When hexagonal Y2CSe in P6_3/mmc is calculated with r2SCAN+rVV10, the ΔEf is -1.42 eV/atom.
We ran r2SCAN+rVV10 on trigonal GeSb4Te4 in P-3m1 and found that its ΔEf is -0.07 eV/atom.
When tetragonal LiAg14In in I4/mmm is calculated with r2SCAN meta-GGA, the ΔEf is -0.04 eV/atom.
When hexagonal HfTi3 in P6_3/mmc is calculated with r2SCAN meta-GGA, the ΔEf is 0.03 eV/atom.
When Hf2AlN MAX phase in P6_3/mmc is calculated with HSE06 hybrid DFT, the ΔEf is -1.13 eV/atom.
When orthorhombic La5V3O7S6 in Pmmn is calculated with r2SCAN meta-GGA, the ΔEf is -2.80 eV/atom.
We ran r2SCAN+rVV10 on orthorhombic Ta2PdS5 in Cmcm and found that its ΔEf is -0.97 eV/atom.
When monoclinic Co3Sn5Si in C2/m is calculated with r2SCAN meta-GGA, the ΔEf is 0.10 eV/atom.
When CdGe2O5 in Cmcm is calculated with HSE06 hybrid DFT, the ΔEf is -1.47 eV/atom.
When Au6Hg5 in P63/mcm is calculated with r2SCAN meta-GGA, the ΔEf is -0.01 eV/atom.
We ran r2SCAN+rVV10 on ZrPdSn in F-43m and found that its ΔEf is -0.87 eV/atom.
When hexagonal ScNi2Ge in P6_3/mmc is calculated with r2SCAN meta-GGA, the ΔEf is -0.64 eV/atom.
We ran r2SCAN+rVV10 on monoclinic Bi4SeS5 in P2_1/m and found that its ΔEf is -0.45 eV/atom.
We ran r2SCAN meta-GGA on cubic Co2TiGe in Fm-3m and found that its ΔEf is -0.50 eV/atom. Experiment gives Co2TiGe (Fm-3m) a formation enthalpy of -237 kJ/mol, or -0.615 eV per atom (give or take 0.039, at 298 K, by direct synthesis calorimetry).
We ran r2SCAN meta-GGA on monoclinic InGa2As3 in Cc and found that its ΔEf is -0.42 eV/atom.
We ran r2SCAN meta-GGA on orthorhombic Sr2SnSe4 in Ama2 and found that its ΔEf is -1.54 eV/atom.